* GaScN2 (P3m1): PET-OMat-S+D3(BJ) (machine-learned potential) V/N 12.9 Å3/atom
* tetragonal AlGaSb2 (P-4m2, tetragonal): PET-OMAD-S (machine-learned potential) V/N 28.8 Å3/atom
* hexagonal MgTe (P6_3mc, hexagonal), pressure: 1.5 GPa: PET-OMat-S (machine-learned potential) V/N 33.2 Å3/atom
* monoclinic Zn5Mg3O8 (Pm, monoclinic): MACE-MPA-0 (machine-learned potential) V/N 12.3 Å3/atom
* zinc blende SnGe, pressure: 4 GPa: GFN1-xTB (tight binding) V/N 26.8 Å3/atom
* orthorhombic V2Pd4Si3 (Amm2, orthorhombic): DFT (r2SCAN) V/N 14.0 Å3/atom
* tetragonal LiH2N, -3% equibiaxial strain in (110): PET-MAD-S 1.6 (machine-learned potential) V/N 7.4 Å3/atom [observed: unstrained LiH2N (I-4): volume 8.15 Å³/atom (diffraction)]
* GeSi3 (P21/m): GFN1-xTB (tight binding) V/N 22.5 Å3/atom